Relaxed structures from a DFT study of interstitial Pt in PbZrO3 (Pbam)

They can include metastable forms and reference structures, such as a clean host or a free molecule. Learned potentials proposed many of the starting structures, and made any amorphous part.

A periodic cell (O48Pb16PtZr16, charge -2), relaxed in r2SCAN with forces of up to 0.15 eV/Å left:
81
Lattice="-5.9157 0 8.2202 5.9157 0 8.2202 0 11.8259 0" pbc="T T T"
O 0.096 2.928 1.866
O -0.244 9.059 1.89
Zr 1.418 4.5 2.024
Zr -1.426 7.432 2.022
O 0.05 6.007 2.192
O 0.059 0.073 2.41
Pb -1.191 10.298 4.033
O -1.688 1.724 4.097
Pb 1.001 1.732 4.085
O 1.709 4.197 4.098
Pb -1.844 4.514 4.114
Pb 1.737 7.47 4.084
O -1.678 7.782 4.092
O 1.078 9.758 4.081
O -2.945 5.903 5.721
O 0.003 0.022 5.798
O 3.006 5.877 5.915
O -0.013 5.939 5.99
Zr 1.548 10.447 6.053
Zr -1.545 1.483 6.159
Zr 4.424 1.498 6.215
Zr 1.413 4.501 6.175
Zr -1.425 7.432 6.159
Zr -4.39 10.389 6.197
O 2.764 8.745 6.286
O -0.144 8.962 6.319
O -2.919 11.802 6.272
O 0.147 2.882 6.358
O 3.116 3.082 6.446
O -3.149 8.738 6.409
O -2.813 3.074 6.486
O 2.994 11.8 6.687
Pb 1.699 7.571 8.122
Pb -1.313 10.447 8.146
O 4.841 1.145 8.249
O -1.084 1.151 8.18
Pb -4.594 1.463 8.241
Pb 1.252 1.49 8.201
Pb 4.133 4.413 8.181
O -4.166 4.848 8.205
O 1.745 4.834 8.217
O -1.784 7.106 8.199
O 4.142 7.115 8.21
Pb 4.592 10.444 8.22
O -4.826 10.529 8.23
O 1.142 10.529 8.175
Pb -1.755 4.345 8.287
Pb -4.191 7.543 8.25
O -2.906 11.729 9.599
O -2.869 2.996 9.941
O 3.052 3.037 9.923
O 0.068 2.941 9.973
O 2.711 8.682 10.035
O -3.196 8.709 10.127
Zr -1.429 7.359 10.23
O -0.208 9.021 10.161
Zr 1.529 10.388 10.202
O 3.074 11.724 10.165
Zr -1.562 1.412 10.268
Zr 4.363 1.497 10.256
Zr 1.398 4.435 10.254
Zr -4.35 10.457 10.335
O 0.066 5.986 10.42
O 0.113 0.098 10.527
O -2.863 5.826 10.5
O 3.008 5.872 10.677
Pb 1.165 1.471 12.332
O -1.09 2.062 12.332
O 1.644 4.056 12.319
Pb 1.824 7.404 12.275
O -1.68 7.634 12.311
Pb -0.995 10.027 12.307
O 1.507 10.137 12.312
Pt -2.721 0.269 12.414
Pb -1.768 4.498 12.351
O 0.091 0.081 14.09
O 0.009 5.93 14.222
Zr 1.419 4.455 14.396
Zr -1.43 7.37 14.392
O -0.174 8.996 14.445
O 0.144 2.906 14.67

A periodic cell (O96Pb32PtZr32, charge +4), relaxed in r2SCAN:
161
Lattice="0 11.8259 -8.2202 0 -11.8259 -8.2202 -11.8314 0 -8.2202" pbc="T T T"
O -8.875 0.02 -22.394
O -11.792 0.016 -22.175
O -10.5 -1.86 -20.551
O -10.167 4.066 -20.551
Pb -10.467 1.316 -20.538
O -11.794 0.015 -18.926
O -5.927 -0.006 -18.891
O -8.887 0.028 -18.72
Zr -10.424 -7.363 -18.5
Zr -7.426 1.491 -18.506
Zr -10.398 4.457 -18.521
Zr -10.267 -1.454 -18.433
O -11.639 2.809 -18.26
O -5.718 2.821 -18.254
O -11.644 -9.002 -18.232
O -9.041 -3.071 -18.238
O -6.103 -2.825 -18.234
O -8.685 3.092 -18.243
Pb -10.566 -10.269 -16.504
Pb -7.181 -1.562 -16.504
O -4.757 -1.091 -16.467
O -1.16 1.087 -16.467
Pb -4.657 1.526 -16.45
Pb -7.684 4.409 -16.455
Pb -10.064 7.416 -16.451
Pb -7.683 -7.417 -16.43
O -10.056 -7.045 -16.437
O -7.688 -4.776 -16.436
Pb -10.063 -4.41 -16.426
O -10.65 -1.132 -16.436
O -7.098 1.13 -16.445
Pb -10.567 1.561 -16.379
O -10.059 4.776 -16.445
O -7.69 7.045 -16.443
O -3.177 -3.078 -14.694
O -2.74 3.076 -14.694
O -11.644 -9.009 -14.632
O -8.682 -8.732 -14.642
O -9.064 -3.094 -14.639
O -6.11 -2.807 -14.619
O -11.643 2.824 -14.648
O -8.706 3.07 -14.642
O -9.043 8.753 -14.642
O -0.243 -2.745 -14.511
Zr -4.488 -1.523 -14.476
Zr -1.422 1.523 -14.475
O -5.677 2.746 -14.517
Zr -7.426 -10.333 -14.376
Zr -10.397 -7.37 -14.362
Zr -4.493 -7.382 -14.368
Zr -7.349 -4.457 -14.361
Zr -10.321 -1.491 -14.375
O -2.955 -0.001 -14.378
Zr -7.48 1.454 -14.448
Zr -4.459 4.446 -14.422
Zr -10.424 4.462 -14.38
Zr -7.323 7.363 -14.381
Zr -10.265 10.375 -14.448
O -5.899 -5.9 -14.209
O -8.858 -0.031 -14.161
O -5.892 5.894 -14.232
O -8.872 -5.913 -14.031
O -11.82 0.006 -13.99
O -5.95 -0.013 -13.953
O -8.873 5.912 -14.022
O -2.966 -5.859 -13.937
O -2.949 5.858 -13.938
Pb -4.738 -10.37 -12.331
O -7.255 -9.958 -12.331
O -4.28 -7.755 -12.33
Pb -7.697 -7.381 -12.328
Pb -1.778 -7.401 -12.33
Pb -4.124 -4.467 -12.328
Pb -10.051 -4.447 -12.332
O -7.579 -4.066 -12.33
O -1.629 -3.928 -12.33
O -10.493 -1.869 -12.33
Pb -0.884 -1.72 -12.334
O -4.238 -1.615 -12.331
Pb -7.28 -1.318 -12.343
Pt -2.957 0 -12.33
Pb -10.653 1.461 -12.329
O -1.676 1.615 -12.33
Pb -5.033 1.717 -12.328
O -7.247 1.86 -12.33
O -4.288 3.927 -12.33
O -10.21 4.101 -12.33
Pb -7.732 4.474 -12.329
Pb -1.792 4.467 -12.331
Pb -10.015 7.349 -12.332
Pb -4.137 7.4 -12.331
O -7.536 7.724 -12.331
O -4.592 9.982 -12.331
Pb -7.094 10.365 -12.332
O -2.967 -5.859 -10.723
O -11.823 0.004 -10.671
O -5.952 -0.014 -10.708
O -2.95 5.858 -10.724
O -8.873 -5.914 -10.63
O -8.873 5.913 -10.639
O -5.902 -5.901 -10.452
O -8.87 -0.023 -10.487
O -0.015 5.901 -10.454
O -0.023 -5.894 -10.43
O -5.893 5.894 -10.429
Zr -1.532 -10.357 -10.297
Zr -4.495 -7.382 -10.291
Zr -7.35 -4.456 -10.299
Zr -10.321 -1.493 -10.285
O -2.959 0 -10.283
Zr -7.323 7.363 -10.28
Zr -1.423 7.382 -10.292
Zr -4.384 10.356 -10.298
Zr -1.457 -4.447 -10.239
Zr -4.493 -1.523 -10.186
Zr -7.482 1.449 -10.213
Zr -1.427 1.522 -10.185
Zr -4.459 4.448 -10.239
O -0.24 -2.746 -10.144
O -5.674 2.745 -10.148
O -2.75 -8.71 -10.04
O -9.066 -3.096 -10.019
O -3.177 -3.077 -9.967
O -6.104 -2.815 -10.031
O -8.704 3.071 -10.019
O -2.739 3.078 -9.967
O -3.168 8.707 -10.043
O -0.202 9.005 -10.037
Pb -1.708 -7.437 -8.244
O -4.132 -7.05 -8.228
O -1.784 -4.776 -8.213
Pb -4.207 -4.389 -8.196
Pb -7.182 -1.557 -8.155
Pb -1.259 -1.527 -8.21
O -10.655 -1.136 -8.224
O -4.755 -1.088 -8.194
O -7.092 1.133 -8.217
O -1.159 1.091 -8.194
Pb -4.659 1.526 -8.21
Pb -1.707 4.389 -8.195
O -4.129 4.778 -8.212
O -1.786 7.047 -8.229
Pb -4.209 7.437 -8.246
Pb -1.257 10.3 -8.23
O -3.165 -3.116 -6.4
O -6.102 -2.824 -6.427
O -0.198 -2.82 -6.406
O -5.715 2.821 -6.404
O -2.747 3.119 -6.398
Zr -1.458 7.377 -6.202
Zr -1.421 -4.444 -6.149
Zr -4.383 -1.469 -6.143
Zr -1.531 1.47 -6.143
O -0.012 -5.923 -5.987
O -2.957 0.001 -6.022
O -0.022 5.932 -6.01
O -5.923 -0.004 -5.77
O -1.637 -4.071 -4.111
Pb -1.178 -1.457 -4.11
O -1.322 1.845 -4.11
O -2.959 0 -2.199

A periodic cell (O96Pb32PtZr32, charge +2), relaxed in r2SCAN:
161
Lattice="0 11.8259 -8.2202 0 -11.8259 -8.2202 -11.8314 0 -8.2202" pbc="T T T"
O -8.869 -0.042 -22.454
O -11.798 0.009 -22.218
O -10.516 -1.859 -20.553
O -10.197 4.06 -20.557
Pb -10.61 1.433 -20.491
O -11.803 0.01 -18.877
O -5.856 0.06 -18.809
O -8.882 -0.028 -18.698
O -11.815 5.914 -18.667
O -11.815 -5.914 -18.62
Zr -10.397 -7.382 -18.496
Zr -10.299 -1.492 -18.49
Zr -7.505 1.464 -18.511
Zr -10.4 4.449 -18.507
O -5.838 2.936 -18.375
O -9.09 -3.118 -18.251
O -6.148 -2.771 -18.32
O -8.727 3.076 -18.263
O -11.662 -8.992 -18.236
O -11.645 2.825 -18.236
Pb -4.582 1.365 -17.119
Pb -10.59 -10.308 -16.485
Pb -7.116 -1.456 -16.468
O -4.695 -1.252 -16.472
O -7.155 1.179 -16.476
Pb -7.651 4.353 -16.477
Pb -10.088 7.417 -16.452
Pb -7.674 -7.443 -16.432
O -10.042 -7.024 -16.437
O -7.694 -4.757 -16.438
Pb -10.099 -4.41 -16.424
O -10.655 -1.157 -16.441
O -1.163 1.107 -16.449
Pb -10.586 1.527 -16.405
O -10.04 4.783 -16.448
O -7.687 7.046 -16.447
O -11.683 -8.968 -14.666
O -8.709 -8.744 -14.647
O -9.09 -3.129 -14.616
O -3.154 -3.14 -14.592
O -6.14 -2.764 -14.594
O -0.209 -2.805 -14.618
O -11.629 2.817 -14.632
O -5.785 2.901 -14.561
O -2.891 2.964 -14.607
O -8.681 3.092 -14.648
O -9.083 8.708 -14.645
Zr -7.505 -10.377 -14.391
Zr -10.402 -7.374 -14.38
Zr -4.491 -7.351 -14.37
Zr -7.347 -4.437 -14.385
Zr -4.397 -1.572 -14.399
Zr -10.277 -1.477 -14.388
Zr -7.464 1.473 -14.384
Pt -4.331 1.477 -14.399
Zr -1.391 1.459 -14.371
Zr -10.392 4.447 -14.39
Zr -4.489 4.543 -14.354
Zr -7.359 7.396 -14.392
Zr -10.308 10.329 -14.392
O -8.838 -0.029 -14.268
O -2.92 -0.036 -14.271
O -11.767 -5.866 -14.231
O -5.881 -5.863 -14.228
O -5.814 0.078 -14.157
O -11.812 5.908 -14.24
O -5.893 5.966 -14.227
O -8.837 -5.929 -14
O -2.926 -5.931 -14.009
O -11.807 0.006 -14.011
O -2.891 5.849 -14.033
O -8.853 5.899 -13.993
Pb -4.802 -10.318 -12.465
O -7.274 -10.029 -12.352
Pb -1.778 -7.383 -12.358
Pb -10.036 -4.438 -12.36
Pb -10.634 1.459 -12.367
O -4.61 9.976 -12.352
Pb -7.095 10.308 -12.364
O -4.253 -7.719 -12.339
Pb -7.709 -7.397 -12.332
Pb -4.107 -4.463 -12.314
O -1.607 -4.091 -12.327
O -7.554 -4.027 -12.334
O -10.495 -1.842 -12.333
O -4.608 -1.803 -12.33
Pb -1.136 -1.543 -12.284
O -7.349 1.781 -12.32
O -1.317 1.83 -12.319
O -10.182 4.06 -12.33
O -4.273 4.14 -12.299
Pb -7.711 4.409 -12.336
Pb -10.036 7.356 -12.327
Pb -4.091 7.423 -12.337
O -7.574 7.793 -12.336
Pb -7.052 -1.51 -12.236
Pb -1.781 4.452 -12.247
Pb -4.5 1.592 -11.657
O -8.842 -5.933 -10.667
O -11.812 0.008 -10.671
O -8.849 5.896 -10.666
O -2.908 -5.951 -10.64
O -2.915 5.881 -10.614
O -5.864 -5.835 -10.459
O -5.917 -0.003 -10.545
O -8.883 -0.017 -10.38
O -2.936 -0.02 -10.394
O -5.891 5.984 -10.408
Zr -4.508 -7.342 -10.298
Zr -1.409 -4.459 -10.272
Zr -7.353 -4.443 -10.282
Zr -10.306 -1.484 -10.274
Zr -4.367 -1.505 -10.257
Zr -7.493 1.462 -10.29
Zr -7.365 7.402 -10.275
Zr -1.397 7.375 -10.277
Zr -4.373 10.279 -10.32
Zr -1.465 1.46 -10.246
Zr -4.507 4.533 -10.249
O -3.171 -3.144 -10.061
O -6.146 -2.775 -10.088
O -0.233 -2.782 -10.066
O -2.803 3.045 -10.062
O -3.171 8.659 -10.105
O -2.819 -8.786 -10.018
O -9.074 -3.105 -10.029
O -5.748 2.863 -10.015
O -8.709 3.083 -9.989
O -0.204 9.022 -10.043
Pb -1.776 -7.427 -8.298
O -4.144 -7.034 -8.22
O -1.782 -4.784 -8.22
Pb -4.181 -4.394 -8.217
Pb -7.142 -1.498 -8.23
Pb -1.209 -1.516 -8.199
O -4.72 -1.199 -8.217
O -10.677 -1.135 -8.221
O -1.154 1.117 -8.206
O -7.112 1.161 -8.208
Pb -1.74 4.374 -8.213
O -4.124 4.805 -8.207
O -1.779 7.062 -8.222
Pb -4.165 7.411 -8.224
Pb -1.223 10.312 -8.236
Pb -4.745 1.505 -8.102
O -3.168 -3.141 -6.37
O -6.142 -2.784 -6.38
O -0.205 -2.799 -6.386
O -5.727 2.828 -6.353
O -2.774 3.084 -6.423
Zr -1.4 -4.457 -6.167
Zr -4.374 -1.484 -6.178
Zr -1.527 1.464 -6.159
Zr -1.401 7.367 -6.165
O -2.949 -0.01 -6.027
O -5.882 0.031 -5.848
O -1.623 -4.107 -4.114
Pb -1.13 -1.491 -4.146
O -1.315 1.837 -4.12
O -2.941 -0.034 -2.177
Zr -1.485 1.449 -2.086

A periodic cell (O96Pb32PtZr32), relaxed in r2SCAN:
161
Lattice="0 11.8259 -8.2202 0 -11.8259 -8.2202 -11.8314 0 -8.2202" pbc="T T T"
O -8.803 -0.018 -22.513
O -11.739 0.059 -22.246
O -10.285 -1.779 -20.551
Pb -10.576 1.422 -20.55
O -10.23 4.079 -20.55
O -5.901 0.013 -18.876
O -11.739 0.06 -18.855
O -11.827 -5.913 -18.623
O -8.803 -0.02 -18.588
Zr -10.41 -7.378 -18.487
Zr -10.246 -1.443 -18.472
Zr -7.423 1.494 -18.494
Zr -10.409 4.464 -18.496
O -5.71 2.811 -18.253
O -8.69 3.103 -18.265
O -11.649 -8.999 -18.242
O -9.059 -3.102 -18.215
O -6.113 -2.81 -18.244
O -11.659 2.878 -18.132
Pb -10.611 -10.306 -16.458
Pb -7.146 -1.506 -16.458
Pb -7.655 -7.428 -16.437
O -10.037 -7.007 -16.44
O -7.719 -4.804 -16.44
Pb -10.103 -4.387 -16.436
O -10.675 -1.159 -16.44
O -4.74 -1.121 -16.423
O -1.181 1.128 -16.424
O -7.083 1.169 -16.44
Pb -10.611 1.52 -16.424
Pb -4.687 1.518 -16.394
Pb -7.655 4.397 -16.445
O -10.037 4.818 -16.441
O -7.719 7.021 -16.44
Pb -10.103 7.439 -16.443
O -10.675 10.667 -16.44
O -11.656 -8.949 -14.748
O -6.105 -2.859 -14.745
O -8.701 3.111 -14.669
O -9.056 8.726 -14.668
O -8.687 -8.721 -14.614
O -9.07 -3.094 -14.613
O -3.179 -3.095 -14.571
O -0.182 -2.818 -14.56
O -11.647 2.826 -14.638
O -5.744 2.834 -14.563
O -2.752 3.101 -14.583
Zr -7.422 -10.331 -14.387
Zr -10.408 -7.361 -14.385
Zr -4.491 -7.386 -14.388
Zr -7.349 -4.451 -14.386
Zr -10.333 -1.481 -14.386
O -2.96 0.005 -14.38
Zr -7.51 1.455 -14.408
Zr -10.41 4.448 -14.393
Zr -4.487 4.488 -14.398
Zr -7.345 7.391 -14.393
Zr -10.245 10.383 -14.408
Zr -4.478 -1.508 -14.343
O -8.949 0.027 -14.297
Zr -1.447 1.523 -14.345
O -11.827 5.912 -14.258
O -5.923 5.93 -14.256
O -5.915 -5.913 -14.23
O -2.937 -5.948 -14.054
O -8.876 -5.908 -13.993
O -6.01 -0.04 -14.022
O -8.875 5.918 -13.976
O -2.976 5.95 -14.05
Pb -4.741 -10.367 -12.33
O -7.229 -9.981 -12.33
O -4.268 -7.744 -12.33
Pb -7.726 -7.38 -12.331
Pb -1.804 -7.381 -12.331
Pb -4.16 -4.482 -12.329
Pb -10.037 -4.433 -12.329
O -1.644 -4.172 -12.33
O -7.526 -4.067 -12.33
O -4.902 -2.075 -12.33
O -10.524 -1.832 -12.33
Pb -0.931 -1.79 -12.33
Pb -7.183 -1.416 -12.33
Pt -2.958 0.007 -12.33
Pb -10.676 1.461 -12.33
O -7.477 1.793 -12.33
Pb -4.994 1.792 -12.331
O -1.03 2.083 -12.33
O -10.2 4.068 -12.33
O -4.276 4.177 -12.33
Pb -7.748 4.459 -12.332
Pb -1.764 4.513 -12.332
Pb -10.005 7.38 -12.329
Pb -4.118 7.407 -12.329
O -7.556 7.771 -12.33
O -4.572 9.996 -12.33
Pb -7.081 10.378 -12.33
O -8.876 -5.909 -10.667
O -8.875 5.916 -10.685
O -2.936 -5.949 -10.606
O -6.01 -0.04 -10.638
O -2.975 5.949 -10.611
O -5.915 -5.912 -10.43
O -8.949 0.027 -10.363
O -5.923 5.931 -10.405
O -0.004 5.932 -10.436
Zr -1.538 -10.357 -10.267
Zr -4.492 -7.386 -10.273
Zr -7.349 -4.451 -10.274
Zr -1.436 -4.476 -10.26
Zr -10.334 -1.482 -10.274
Zr -4.478 -1.508 -10.317
O -2.961 0.004 -10.281
Zr -7.511 1.454 -10.252
Zr -1.448 1.523 -10.316
Zr -4.487 4.488 -10.262
Zr -7.345 7.391 -10.267
Zr -1.433 7.401 -10.274
Zr -4.388 10.37 -10.266
O -3.182 -3.098 -10.091
O -0.185 -2.816 -10.1
O -5.747 2.835 -10.096
O -2.755 3.098 -10.076
O -2.775 -8.742 -10.006
O -9.073 -3.096 -10.048
O -8.704 3.108 -9.989
O -3.16 8.745 -10.021
O -0.221 9.034 -10.037
O -6.108 -2.858 -9.916
Pb -1.237 -1.498 -8.265
Pb -4.687 1.518 -8.267
Pb -1.741 -7.448 -8.219
O -4.15 -7.062 -8.217
O -1.777 -4.74 -8.222
Pb -4.187 -4.368 -8.22
Pb -7.146 -1.506 -8.201
O -4.74 -1.122 -8.237
O -1.181 1.127 -8.236
O -7.082 1.17 -8.22
Pb -1.741 4.378 -8.222
O -4.15 4.764 -8.223
O -1.777 7.085 -8.218
Pb -4.187 7.458 -8.219
Pb -1.237 10.327 -8.174
O -3.158 -3.079 -6.42
O -6.111 -2.811 -6.416
O -0.219 -2.793 -6.404
O -5.708 2.81 -6.408
O -2.772 3.086 -6.433
Zr -1.433 -4.425 -6.167
Zr -4.387 -1.455 -6.174
Zr -1.537 1.469 -6.173
Zr -1.436 7.35 -6.18
O -0.004 -5.895 -6.004
O -2.959 0.004 -6.033
O -5.9 0.012 -5.785
O -0.02 0.004 -5.784
O -1.654 -4.068 -4.11
Pb -1.185 -1.447 -4.11
O -1.355 1.843 -4.11
O -0.02 0.004 -2.437
O -2.96 0.004 -2.187

A periodic cell (O96Pb32PtZr32, charge -2), relaxed in r2SCAN:
161
Lattice="0 11.8259 -8.2202 0 -11.8259 -8.2202 -11.8314 0 -8.2202" pbc="T T T"
O -8.871 -0.026 -22.414
O -11.771 0.058 -22.209
Pb -10.703 1.445 -20.64
O -10.449 -1.862 -20.548
O -10.258 4.148 -20.545
O -11.8 0.046 -18.851
O -5.885 0.079 -18.759
O -8.881 -0.027 -18.725
O -11.823 5.944 -18.619
Zr -10.321 -1.46 -18.513
Zr -7.515 1.452 -18.507
Zr -10.447 4.438 -18.476
O -8.733 3.111 -18.401
O -6.107 -2.832 -18.319
O -5.874 2.962 -18.252
O -9.068 -3.071 -18.212
O -11.74 2.867 -18.222
O -11.752 -8.947 -18.123
Pb -4.463 1.424 -17.11
Pb -7.513 4.353 -16.572
Pb -7.694 -7.435 -16.478
Pb -10.084 -4.401 -16.499
O -4.651 -1.304 -16.455
Pb -10.069 7.439 -16.488
Pb -10.689 -10.275 -16.371
O -10.108 -7.068 -16.416
O -7.687 -4.804 -16.439
Pb -4.251 -4.295 -16.392
O -10.657 -1.078 -16.43
O -1.264 1.129 -16.398
O -7.385 1.308 -16.445
Pb -10.614 1.534 -16.436
O -10.072 4.674 -16.432
O -7.655 7.027 -16.433
O -10.665 10.673 -16.426
Pb -7.105 -1.516 -16.289
O -8.963 -2.976 -14.691
O -5.983 -3 -14.695
O -9.085 8.707 -14.654
O -11.646 -9.055 -14.558
O -8.699 -8.713 -14.582
O -0.234 -2.785 -14.554
O -11.703 2.804 -14.626
O -6.333 3.408 -14.566
O -3.227 -3.19 -14.529
Pt -4.62 1.405 -14.475
O -2.429 3.456 -14.508
Zr -7.489 -10.367 -14.388
Zr -10.432 -7.376 -14.391
Zr -4.512 -7.368 -14.369
Zr -7.364 -4.452 -14.371
Zr -10.305 -1.471 -14.384
Zr -4.376 -1.403 -14.382
Zr -7.434 1.493 -14.404
Zr -1.7 1.46 -14.38
Zr -4.413 4.301 -14.411
Zr -10.405 4.449 -14.385
Zr -7.328 7.368 -14.397
Zr -10.309 10.34 -14.384
O -2.484 -0.528 -14.292
O -8.947 2.917 -14.306
O -5.968 -5.955 -14.206
O -6.309 -0.376 -14.248
O -9.029 0.113 -14.14
O -5.83 6.016 -14.098
O -8.965 -5.857 -14.018
O -2.968 -5.936 -13.979
O -8.849 5.855 -14.021
O -3.04 5.962 -13.932
Pb -10.472 1.543 -12.618
Pb -7.365 4.378 -12.637
Pb -4.775 -10.357 -12.466
Pb -1.216 -1.465 -12.463
Pb -1.657 4.515 -12.498
Pb -1.697 -7.304 -12.391
Pb -4.117 -4.373 -12.442
Pb -4.224 7.251 -12.38
O -7.235 -9.986 -12.349
O -4.325 -7.772 -12.337
Pb -7.773 -7.453 -12.299
Pb -10.082 -4.498 -12.267
O -7.576 -4.052 -12.325
O -1.653 -4.101 -12.321
O -10.518 -1.841 -12.327
O -4.612 -1.744 -12.332
Pb -7.142 -1.403 -12.256
O -7.187 1.762 -12.296
O -1.461 1.761 -12.334
O -10.518 4.137 -12.315
O -4.443 4.073 -12.298
Pb -10.02 7.349 -12.327
O -7.624 7.768 -12.332
O -4.63 10.042 -12.342
Pb -7.116 10.318 -12.344
Pb -4.539 1.608 -11.831
O -2.986 5.914 -10.658
O -8.918 -5.87 -10.613
O -2.95 -5.944 -10.628
O -8.971 5.979 -10.555
O -5.973 -0.052 -10.511
O -5.946 -5.914 -10.393
O -0.05 -5.911 -10.359
O -8.887 -0.006 -10.441
O -5.939 5.933 -10.445
Zr -4.48 -7.34 -10.325
Zr -7.342 -4.435 -10.29
Zr -1.441 -4.426 -10.278
Zr -10.328 -1.456 -10.263
Zr -4.387 -1.496 -10.25
O -2.916 -0.076 -10.341
Zr -7.501 1.489 -10.268
Zr -1.517 1.458 -10.256
Zr -10.398 4.449 -10.322
Zr -7.367 7.385 -10.272
Zr -1.444 7.396 -10.275
Zr -4.391 10.283 -10.315
Zr -4.484 4.512 -10.235
O -0.142 8.957 -10.073
O -2.889 -8.838 -9.978
O -9.046 -3.068 -9.979
O -3.17 -3.125 -10.012
O -6.091 -2.849 -10.013
O -0.167 -2.848 -9.955
O -8.793 3.052 -10.004
O -3.105 8.756 -10.037
O -5.832 2.91 -9.921
O -2.862 3.028 -9.94
Pb -1.653 -7.376 -8.322
Pb -7.141 -1.494 -8.255
O -4.19 -7.071 -8.202
O -1.823 -4.804 -8.201
Pb -4.189 -4.441 -8.204
Pb -1.214 -1.504 -8.231
O -4.748 -1.179 -8.204
O -7.162 1.144 -8.204
O -1.185 1.101 -8.208
Pb -4.73 1.542 -8.195
Pb -1.761 4.373 -8.224
O -4.176 4.829 -8.193
O -1.788 7.076 -8.208
Pb -1.302 10.401 -8.198
O -2.805 3.088 -6.458
O -3.151 -3.085 -6.404
O -0.157 -2.854 -6.423
O -6.153 -2.787 -6.361
O -5.722 2.792 -6.393
Zr -4.399 -1.478 -6.166
Zr -1.564 1.464 -6.159
Zr -1.434 7.389 -6.193
Zr -1.455 -4.412 -6.148
O -0.135 -6.003 -5.984
O -3.029 0.034 -6.011
O -0.064 5.887 -6.01
O -5.94 0.01 -5.814
O -0.062 -0.017 -5.769
O -1.577 -4.096 -4.112
Pb -1.136 -1.477 -4.074
O -1.419 1.874 -4.121
O -0.046 -0.036 -2.383
O -2.96 -0.002 -2.15
Zr -1.444 1.488 -2.129
